Simulation summary

Calculations on Hf2RuN3 in I4/mmm with HSE06 yield a volume of 11.1 Å^3/atom.
With r2SCAN+rVV10, we obtain for NbNi6Si in P-6m2 a DOS within ~0.2 eV of EF of 0.387 states/eV per atom.
With PBEsol, we obtain for TaRu5Si4 in P4/mmm (+1.5% (110) biaxial strain) a DOS within ~0.2 eV of EF of 0.387 states/eV per atom and an average in-plane normal stress (+ tensile, − compressive) of 5.403 GPa.
Calculations on SrMg2P2O8 in P-3 with r2SCAN+D4 yield a lowest ω_opt(Γ) (< 0 if imaginary) of 73.47 cm^-1, an average electronic part of the relative permittivity of 2.360, a static refractive index n(0) averaged over directions of 1.536 and an optical anisotropy Δn (ne − no) of 0.003.
With HSE06, we obtain for Hf4N3O in Cmmm an enthalpy of formation of -1.86 eV/atom.
Calculations on BaAu2ZnIn in F222 with HSE06 yield a calculated electronic band gap of 0.00 eV.
Experimentally, MgZn2O3 (alloy, P63mc) has a band gap of 3.99 eV (film, optical transmission). With HSE06, we obtain for MgZn2O3 in I4/mmm (at 1.5 GPa) a calculated Eg (direct) of 4.498 eV.
With LC-ωPBE+SOC, we obtain for Cs2CdS2 in Ibam a calculated electronic band gap of 8.21 eV.
With HSE12, we obtain for Ca2SrO3 in P-3m1 a calculated Eg (direct) of 5.794 eV.
Calculations on AgCu in Pmma with PBEsol+D3(BJ) yield a DOS within ~0.2 eV of EF of 0.320 states/eV per atom and a mean magnitude of the group velocity on the Fermi surface of 9.960 10⁵ m/s.
Calculations on MgHg3S4 in I-42m with TASK yield a hole effective mass (harmonic mean over directions) of 0.385 m₀.
With HSE06, we obtain for SrLi2GeS2Se2 in C2 a calculated electronic band gap of 2.62 eV.
With HLE16, we obtain for Ca4AsBiO in I4mm an average electronic part of the relative permittivity of 8.117 and a static refractive index n(0) averaged over directions of 2.849.
With PBEsol, we obtain for Ba2Sb2O5 in P21/c a calculated Eg (direct) of 1.633 eV.
With HSE06, we obtain for Sc4GaB3O12 in P-1 (remark: doubtful: it includes the strain energy of another functional's geometry) an enthalpy of formation of -2.75 eV/atom.
With PBEsol+DMFT, we obtain for TaW2Ru in F-43m a calculated electronic band gap of 0.00 eV.
Calculations on HfSSe in P3m1 with rVV10 yield a lowest ω_opt(Γ) (< 0 if imaginary) of 14.86 cm^-1.
Calculations on In2Ga2AlSb5 in I-4m2 with PET-OMAD-S (machine-learned potential) yield a Voigt–Reuss–Hill shear modulus of 22.92 GPa, an E_VRH of 58.59 GPa, a c11 of 79.78 GPa, a c12 of 16.60 GPa, a c13 of 34.51 GPa and a c33 of 65.27 GPa.
Calculations on hexagonal antiperovskite Ba3NSb with HSE06 yield a volume of 33.3 Å^3/atom.
Calculations on Sc2NbZn in P4/mmm with HSE06 yield an enthalpy of formation of -0.11 eV/atom.
With r2SCAN, we obtain for HfVSi2O7 in C2 (P = 3 GPa) a total magnetic moment per atom of 0.27 μ_B/atom.
Calculations on In2Al2PAs3 in Fmm2 with HSE06 yield a calculated electronic band gap of 1.68 eV.
With rev-vdW-DF2, we obtain for LaYBi2 in R-3m (+1% biaxial (10-10) strain at constant perpendicular cell length) a DOS within ~0.2 eV of EF of 0.149 states/eV per atom.
Calculations on HfAg2 in P6/mmm with PET-MAD-S 1.6 (machine-learned potential) (remark: without LO-TO splitting) yield a maximum zone-center phonon frequency (no LO-TO splitting) of 184 cm^-1.